La2GeCl2 (R-3m, #166) was studied in rev-vdW-DF2, where its polycrystalline shear modulus in the Voigt-Reuss-Hill approximation equals 15.56 GPa, its Young's modulus (Voigt–Reuss–Hill average) equals 39.13 GPa, its second-order elastic constant C11 equals 77.56 GPa, its second-order elastic constant C12 equals 22.21 GPa and its second-order elastic constant C13 equals 14.03 GPa. Within SevenNet-0 (machine-learned potential), Fe7Pt8Co (Cmmm) is found to have a polycrystalline shear modulus in the Voigt-Reuss-Hill approximation of 59.47 GPa, a Young's modulus (Voigt–Reuss–Hill average) of 161.5 GPa, a Poisson's ratio (Voigt–Reuss–Hill average) of 0.358, a longitudinal wave speed cL in a polycrystal of 4.224 km s⁻¹, a vt (polycrystal) of 1.987 km s⁻¹ and a ΘD (elastic) of 277.2 K. Within MACE-MPA-0 (machine-learned potential), InYOSe (R3m, #160) is found to have a polycrystalline shear modulus in the Voigt-Reuss-Hill approximation of 24.54 GPa, a Young's modulus (Voigt–Reuss–Hill average) of 63.41 GPa, a second-order elastic constant C11 of 102.0 GPa, a second-order elastic constant C12 of 39.74 GPa, a second-order elastic constant C13 of 28.41 GPa and a second-order elastic constant C33 of 71.13 GPa. cubic ZrZnF6 (on the lattice of NiZrF6) was studied in MACE-MPA-0 (machine-learned potential), where its polycrystalline shear modulus in the Voigt-Reuss-Hill approximation equals 34.67 GPa, its Young's modulus (Voigt–Reuss–Hill average) equals 92.85 GPa, its second-order elastic constant C11 equals 203.8 GPa, its second-order elastic constant C12 equals 42.32 GPa, its second-order elastic constant C44 equals 18.07 GPa and its Poisson's ratio (Voigt–Reuss–Hill average) equals 0.339. Within PBE, CdS (P63mc, #186) (on the lattice of CdSe) is found to have a polycrystalline shear modulus in the Voigt-Reuss-Hill approximation of 18.00 GPa, a Young's modulus (Voigt–Reuss–Hill average) of 44.25 GPa, a second-order elastic constant C11 of 53.02 GPa, a second-order elastic constant C12 of 17.16 GPa and a second-order elastic constant C13 of 12.14 GPa. As measured, unstrained CdS (P63mc) has a shear modulus of 15 GPa, a Young's modulus of 42 GPa and a C11 of 85.6 GPa. As measured, unstrained CdS (hexagonal, P63mc) has a C12 of 53.2 GPa (single crystal, constant electric field) and a C13 of 45.67 GPa (single crystal, 298 K). Al2CuIr (Cmmm, #65) was studied in SevenNet-l3i5 (machine-learned potential), where its polycrystalline shear modulus in the Voigt-Reuss-Hill approximation equals 53.19 GPa, its Young's modulus (Voigt–Reuss–Hill average) equals 141.3 GPa, its Poisson's ratio (Voigt–Reuss–Hill average) equals 0.328, its longitudinal wave speed cL in a polycrystal equals 5.141 km s⁻¹, its vt (polycrystal) equals 2.601 km s⁻¹ and its ΘD (elastic) equals 342.0 K. Within MACE-MPA-0 (machine-learned potential), Co3Ru2Ta (P3m1, #156) is found to have a polycrystalline shear modulus in the Voigt-Reuss-Hill approximation of 71.31 GPa, a Young's modulus (Voigt–Reuss–Hill average) of 192.5 GPa, a second-order elastic constant C11 of 337.4 GPa, a second-order elastic constant C12 of 182.5 GPa, a second-order elastic constant C13 of 132.8 GPa and a second-order elastic constant C33 of 353.1 GPa. Within MACE-MPA-0 (machine-learned potential), LiBiSn2O6 (P4/mmm) is found to have a polycrystalline shear modulus in the Voigt-Reuss-Hill approximation of 67.12 GPa, a Young's modulus (Voigt–Reuss–Hill average) of 175.2 GPa, a second-order elastic constant C11 of 274.1 GPa, a second-order elastic constant C12 of 76.48 GPa, a second-order elastic constant C13 of 94.14 GPa and a second-order elastic constant C33 of 271.6 GPa. wurtzite BeSe was studied in GFN1-xTB (tight binding), where its polycrystalline shear modulus in the Voigt-Reuss-Hill approximation equals 69.37 GPa, its Young's modulus (Voigt–Reuss–Hill average) equals 165.1 GPa, its second-order elastic constant C11 equals 188.0 GPa, its second-order elastic constant C12 equals 48.61 GPa, its second-order elastic constant C13 equals 26.37 GPa and its second-order elastic constant C33 equals 219.5 GPa. Zn4Hg2Se3Te3 (P3m1, #156) was studied in r²SCAN (remark: doubtful), where its polycrystalline shear modulus in the Voigt-Reuss-Hill approximation equals 18.30 GPa, its Young's modulus (Voigt–Reuss–Hill average) equals 49.02 GPa, its second-order elastic constant C11 equals 71.89 GPa, its second-order elastic constant C12 equals 41.86 GPa, its second-order elastic constant C13 equals 32.45 GPa and its second-order elastic constant C33 equals 102.2 GPa. Nb was studied in GFN1-xTB (tight binding), where its polycrystalline shear modulus in the Voigt-Reuss-Hill approximation equals 35.95 GPa, its Young's modulus (Voigt–Reuss–Hill average) equals 96.21 GPa, its second-order elastic constant C11 equals 140.8 GPa, its second-order elastic constant C12 equals 78.08 GPa, its second-order elastic constant C44 equals 39.40 GPa and its Poisson's ratio (Voigt–Reuss–Hill average) equals 0.338. As measured, it has a shear modulus of 37.5 GPa (bcc), a Young's modulus of 105 GPa (bcc), a C11 of 246.2 GPa (bcc, 298 K), a C12 of 135 GPa (bcc), a C44 of 28.7 GPa (single crystal, 300 K) and a Poisson's ratio of 0.397 (bcc, 298 K). Ca3Y3Sn2 (Pmmm) was studied in PET-OMat-S (machine-learned potential), where its polycrystalline shear modulus in the Voigt-Reuss-Hill approximation equals 24.80 GPa and its Young's modulus (Voigt–Reuss–Hill average) equals 60.92 GPa. Ge3As4 (Fd-3m, #227) was studied in PET-OMAD-S (machine-learned potential), where its polycrystalline shear modulus in the Voigt-Reuss-Hill approximation equals 13.02 GPa, its Young's modulus (Voigt–Reuss–Hill average) equals 36.65 GPa, its second-order elastic constant C11 equals 73.35 GPa, its second-order elastic constant C12 equals 62.23 GPa and its second-order elastic constant C44 equals 22.74 GPa. TaSiC2 (P-4m2, #115) was studied in MACE-MPA-0 (machine-learned potential), where its polycrystalline shear modulus in the Voigt-Reuss-Hill approximation equals 40.22 GPa, its Young's modulus (Voigt–Reuss–Hill average) equals 111.0 GPa, its second-order elastic constant C11 equals 260.1 GPa, its second-order elastic constant C12 equals 76.88 GPa, its second-order elastic constant C13 equals 115.0 GPa and its second-order elastic constant C33 equals 252.4 GPa. Within PBE, GaSb is found to have a polycrystalline shear modulus in the Voigt-Reuss-Hill approximation of 28.44 GPa, a Young's modulus (Voigt–Reuss–Hill average) of 70.43 GPa, a second-order elastic constant C11 of 71.89 GPa, a second-order elastic constant C12 of 31.29 GPa, a second-order elastic constant C44 of 35.65 GPa and a Poisson's ratio (Voigt–Reuss–Hill average) of 0.238. In experiments on GaSb (F-43m), the shear modulus is 34.2 GPa (isotropic average of measured elastic constants), the Young's modulus is 88 GPa (zincblende, isotropic polycrystal average), the C11 is 88.34 GPa (single crystal, 300 K), the C12 is 40.33 GPa (single crystal, 293 K, ultrasonic), the C44 is 43.2 GPa (300 K) and the Poisson's ratio is 0.31 (zincblende). Al2PBi (P3m1, #156) was studied in PET-OMat-S (machine-learned potential), where its polycrystalline shear modulus in the Voigt-Reuss-Hill approximation equals 26.96 GPa, its Young's modulus (Voigt–Reuss–Hill average) equals 68.98 GPa, its second-order elastic constant C11 equals 88.16 GPa, its second-order elastic constant C12 equals 31.85 GPa, its second-order elastic constant C13 equals 30.93 GPa and its second-order elastic constant C33 equals 106.4 GPa. Cu2GaAlO4 (P-3m1) (on the lattice of Cu2InAlO4) was studied in PBE, where its polycrystalline shear modulus in the Voigt-Reuss-Hill approximation equals 52.90 GPa, its Young's modulus (Voigt–Reuss–Hill average) equals 133.5 GPa, its second-order elastic constant C11 equals 143.2 GPa, its second-order elastic constant C12 equals 49.20 GPa and its second-order elastic constant C13 equals 43.30 GPa. Within SevenNet-l3i5+D3(BJ) (machine-learned potential), YSc4N5 (R-3m, #166) is found to have a polycrystalline shear modulus in the Voigt-Reuss-Hill approximation of 137.5 GPa, a Young's modulus (Voigt–Reuss–Hill average) of 333.0 GPa, a second-order elastic constant C11 of 367.5 GPa, a second-order elastic constant C12 of 97.87 GPa, a second-order elastic constant C13 of 103.9 GPa and a second-order elastic constant C33 of 383.6 GPa. Hg3MgSe2Te2 (P3m1, #156) was studied in PET-OMat-S (machine-learned potential), where its polycrystalline shear modulus in the Voigt-Reuss-Hill approximation equals 12.87 GPa, its Young's modulus (Voigt–Reuss–Hill average) equals 34.57 GPa, its second-order elastic constant C11 equals 55.67 GPa, its second-order elastic constant C12 equals 30.58 GPa, its second-order elastic constant C13 equals 24.69 GPa and its second-order elastic constant C33 equals 59.98 GPa. half-Heusler SnPtZr was studied in MS2, where its polycrystalline shear modulus in the Voigt-Reuss-Hill approximation equals 72.07 GPa, its Young's modulus (Voigt–Reuss–Hill average) equals 186.6 GPa, its second-order elastic constant C11 equals 236.5 GPa, its second-order elastic constant C12 equals 108.6 GPa and its second-order elastic constant C44 equals 78.05 GPa. Zn2SSe (R3m) was studied in CHGNet 0.3.0+D3(BJ) (machine-learned potential), where its polycrystalline shear modulus in the Voigt-Reuss-Hill approximation equals 14.76 GPa, its Young's modulus (Voigt–Reuss–Hill average) equals 41.85 GPa, its second-order elastic constant C11 equals 107.0 GPa, its second-order elastic constant C12 equals 69.23 GPa, its second-order elastic constant C13 equals 73.13 GPa and its second-order elastic constant C33 equals 121.4 GPa. Within vdW-DF-cx, antifluorite Mg2Ge (Fm-3m, #225) is found to have a polycrystalline shear modulus in the Voigt-Reuss-Hill approximation of 43.60 GPa, a Young's modulus (Voigt–Reuss–Hill average) of 102.4 GPa, a second-order elastic constant C11 of 112.8 GPa, a second-order elastic constant C12 of 22.08 GPa and a second-order elastic constant C44 of 42.47 GPa. Experiment gives Mg2Ge (Fm-3m) a shear modulus of 46.9 GPa (single crystal, isotropic average of measured single-crystal elastic constants), a C11 of 118 GPa (single crystal, 298 K, adiabatic), a C12 of 23 GPa (single crystal, 298 K, adiabatic) and a C44 of 46.5 GPa. MgAgP (P-62m) was studied in LDA, where its polycrystalline shear modulus in the Voigt-Reuss-Hill approximation equals 30.17 GPa, its Young's modulus (Voigt–Reuss–Hill average) equals 82.02 GPa, its second-order elastic constant C11 equals 162.9 GPa, its second-order elastic constant C12 equals 84.10 GPa, its second-order elastic constant C13 equals 58.33 GPa and its second-order elastic constant C33 equals 150.9 GPa. Within PBEsol, AlGa2P2As (Imm2, #44) is found to have a polycrystalline shear modulus in the Voigt-Reuss-Hill approximation of 47.40 GPa, a Young's modulus (Voigt–Reuss–Hill average) of 118.8 GPa and a hole conductivity effective mass (directional harmonic mean) of 0.218 m0.